Simulation summary

PBEsol gives indium aluminum arsenide (In5AlAs6) (P-4m2, tetragonal) (under 6 GPa pressure) a calculated Eg^dir of 0.375 eV. HSEsol gives ordered Ga0.2Al0.8P0.2As0.8 (R3m, rhombohedral) (-1% (0001) biaxial strain) a calculated Eg^dir of 2.129 eV. HSE06@PBE predicts that ordered Ge0.75Si0.25O2 (P2/m, monoclinic) (uniaxially strained by -1.6% along [001]) has a calculated Eg^dir of 3.740 eV. GW (G0W0 from PBE) gives ordered Sn0.5Si0.5O2 (I-4, tetragonal) (+1% (110) biaxial strain) a calculated Eg^dir of 6.200 eV. HSE06 gives a sheet of PI3 a calculated Eg^dir of 2.729 eV. HSE06@PBE gives a sheet of BiSbS3 (+0.75% uniaxial strain in its plane, at right angles to a shortest lattice vector) a calculated Eg^dir of 1.681 eV. In experiments on MgGeN2 (Pna21), the band gap is 4.28 eV (film, optical transmittance). PBE gives magnesium germanium nitride (P3m1, trigonal) (-2% (0001) biaxial strain) a calculated Eg^dir of 0.462 eV. HSE06@PBE gives a sheet of SnPtSe2S2 (biaxial in-plane strain ε = +3%) a calculated Eg^dir of 1.916 eV. HSE06 predicts that Sn2Ge3Se3Te2 (R3m) (+2.4% uniaxial strain along [010], other dimensions held) (remark: doubtful: the step to a band edge, which was taken from another method's bands, may not hold here) has a calculated Eg^dir of 0.385 eV. HSE06@PBE predicts that a sheet of platinum ditelluride has a calculated Eg^dir of 1.374 eV. HSE06@PBE gives BaSnN2C2S2Cl2 (Pm, monoclinic) (+0.8% (001) biaxial strain) (remark: doubtful: the step to a band edge, which was taken from another method's bands, may not hold here) a calculated Eg^dir of 3.715 eV. GLLB-SC gives lithium hafnium oxide (Li8HfO6) (R-3, rhombohedral) a calculated Eg^dir of 8.837 eV. HSE06 predicts that NaGaO2 (P3m1) has a calculated Eg^dir of 1.675 eV. GW (G0W0 from PBE) gives TlO4Cl (F-43m, cubic) (+2.25% (110) biaxial strain) a calculated Eg^dir of 6.994 eV. PBE predicts that zinc metagermanate (R3c, rhombohedral) (in the ZnSnO3 lattice) has a calculated Eg^dir of 0.186 eV. In the lab, BN (hexagonal layered, P63/mmc) shows a smallest direct gap of 6.36 eV (film, 300 K, photocurrent excitation spectroscopy). PBEsol+D3(BJ) predicts that w-boron nitride (P63mc, hexagonal) (uniaxially strained by +3% along [0001]) has a calculated Eg^dir of 7.440 eV. HSE06 predicts that ZnAs (Pbca) (+2.4% uniaxial strain along [010]) (remark: doubtful: the k-points may have missed a band edge, or a crossing of bands) has a calculated Eg^dir of 1.161 eV. HSE06@PBE gives ordered HfSn0.5Ge0.5O4 (Cmmm, orthorhombic) a calculated Eg^dir of 3.799 eV. When unstrained MgGeO3 (Pbca) is measured, the optical gap is 5.68 eV (polycrystal, 295 K, diffuse reflectance). PBE gives magnesium metagermanate (Cm, monoclinic) (+1.5% [010]/[100] shear strain) (remark: doubtful: the gap is so narrow that the bands may be crossed or inverted) a calculated Eg^dir of 0.220 eV. r2SCAN gives W2SeTe3 (P3m1) (at 6 GPa) a calculated Eg^dir of 1.010 eV. PBEsol gives Cs2SnCl3I3 (R3m) a calculated Eg^dir of 0.780 eV. LDA predicts that wurtzite SiGe (P63mc) (-1.2% biaxial strain in the (11-20) plane) has a calculated Eg^dir of 0.315 eV. HSE03 predicts that ordered In0.5Ga0.5P0.5As0.5 (P3m1, trigonal) ((0001) plane strained biaxially by -2.4%, remaining dimensions unchanged) has a calculated Eg^dir of 0.668 eV. r2SCAN gives 3R-copper indium oxide (uniaxially strained by -3% along [0001]) a calculated Eg^dir of 1.305 eV.